We ran PET-MAD-S 1.6 (machine-learned potential) on B2 rhodium aluminide (+2% (110) biaxial strain) and found that its cell volume per atom is 13.6 Å³/atom.

When PdO₂F (C222₁, #20) (-1.5% (010) biaxial strain) is calculated with GGA-PBEsol, the cell volume per atom is 11.2 Å³/atom.

In experiments on NbTe2 (C2/m), the volume is 26.20 Å³/atom (diffraction). We ran r2SCAN+D3(BJ) on 2H-niobium ditelluride and found that its cell volume per atom is 27.2 Å³/atom.

When CsRb₂MnO₄ (I4̄2m, #121) is calculated with rMS-RPBEl, the cell volume per atom is 23.7 Å³/atom.